With r2SCAN+U, we obtain for triclinic ZnNiFeGaO<sub>5</sub> (P-1, no. 2) a total magnetic moment per atom of 0.0 μB/atom.

Calculations on CuHgO2 (P21/c) with r²SCAN yield a total magnetic moment per atom of 0.0 μB/atom.

With r²SCAN, we obtain for Fe13V8O32 (C2/m) a total magnetic moment per atom of 0.1 μB/atom.

Calculations on tetragonal Bi<sub>2</sub>NiSiS<sub>6</sub> (I4/mcm, no. 140) with r2SCAN+rVV10 yield a total magnetic moment per atom of 0.0 μB/atom.

With r2SCAN+rVV10, we obtain for Cu3CdSbS5 (P-4) a total magnetic moment per atom of 0.0 μB/atom.

With r2SCAN+U, we obtain for orthorhombic MnAl<sub>2</sub>O<sub>4</sub> (Pnma, no. 62) a total magnetic moment per atom of 0.0 μB/atom.

Calculations on trigonal MgSi<sub>5</sub> (P-3m1, no. 164) with r²SCAN yield a total magnetic moment per atom of 0.0 μB/atom.

Calculations on hexagonal Lu<sub>2</sub>Co<sub>15</sub>Ru<sub>2</sub> (P6<sub>3</sub>/mmc, no. 194) with r²SCAN yield a total magnetic moment per atom of 1.5 μB/atom.

Calculations on monoclinic ZrWO<sub>4</sub> (P2/c, no. 13) with r²SCAN yield a total magnetic moment per atom of 0.0 μB/atom.

With r²SCAN, we obtain for tetragonal Mn<sub>2</sub>GaGe (I4/mmm, no. 139) a total magnetic moment per atom of 0.0 μB/atom.

With r²SCAN, we obtain for rhombohedral Ta<sub>4</sub>Ge (R-3m, no. 166) a total magnetic moment per atom of 0.0 μB/atom.

Calculations on triclinic Cd<sub>5</sub>Mn<sub>2</sub>Fe<sub>8</sub>Ga<sub>6</sub>S<sub>28</sub> (P1, no. 1) with r²SCAN yield a total magnetic moment per atom of 0.0 μB/atom.

Calculations on monoclinic Hf<sub>2</sub>TaC (P2<sub>1</sub>/m, no. 11) with r²SCAN yield a total magnetic moment per atom of 0.0 μB/atom.

Calculations on orthorhombic LaSc<sub>3</sub>Si<sub>3</sub> (Pnma, no. 62) with r²SCAN (remark: the magnetic order is undecided) yield a total magnetic moment per atom of 0.0 μB/atom.

With r²SCAN, we obtain for hexagonal Sc<sub>12</sub>Co<sub>7</sub>B<sub>16</sub> (P6/mmm, no. 191) (remark: the magnetic order is undecided) a total magnetic moment per atom of 0.3 μB/atom.

With r²SCAN, we obtain for monoclinic FePd (P2<sub>1</sub>/m, no. 11) a total magnetic moment per atom of 1.7 μB/atom. As measured, Fe0.5Pd0.5 (alloy, Fm-3m) has a saturation moment per atom of 1.586 μB.

Calculations on orthorhombic CuInGe<sub>2</sub>P<sub>4</sub> (Pmn2<sub>1</sub>, no. 31) with r2SCAN+rVV10 yield a total magnetic moment per atom of 0.0 μB/atom.

Calculations on rhombohedral Ni<sub>2</sub>ZrO<sub>5</sub> (R-3m, no. 166) with r2SCAN+U yield a total magnetic moment per atom of 0.0 μB/atom.

With r2SCAN+U, we obtain for cubic KFe<sub>5</sub>O<sub>8</sub> (P4<sub>3</sub>32, no. 212) a total magnetic moment per atom of 0.4 μB/atom.

With r2SCAN+U, we obtain for Ca4NiO5 (Pmmn) (remark: the magnetic order is undecided) a total magnetic moment per atom of 0.0 μB/atom.

With r2SCAN+rVV10, we obtain for CrHfTiO7 (R-3) a total magnetic moment per atom of 0.0 μB/atom.

With r2SCAN+U, we obtain for triclinic SrBiCoSbO<sub>6</sub> (P-1, no. 2) a total magnetic moment per atom of 0.0 μB/atom.

With r2SCAN+rVV10, we obtain for orthorhombic LaCo<sub>2</sub>As<sub>3</sub> (Amm2, no. 38) a total magnetic moment per atom of 0.0 μB/atom.

With r2SCAN+rVV10, we obtain for monoclinic BiGaO<sub>3</sub> (Pc, no. 7) a total magnetic moment per atom of 0.0 μB/atom.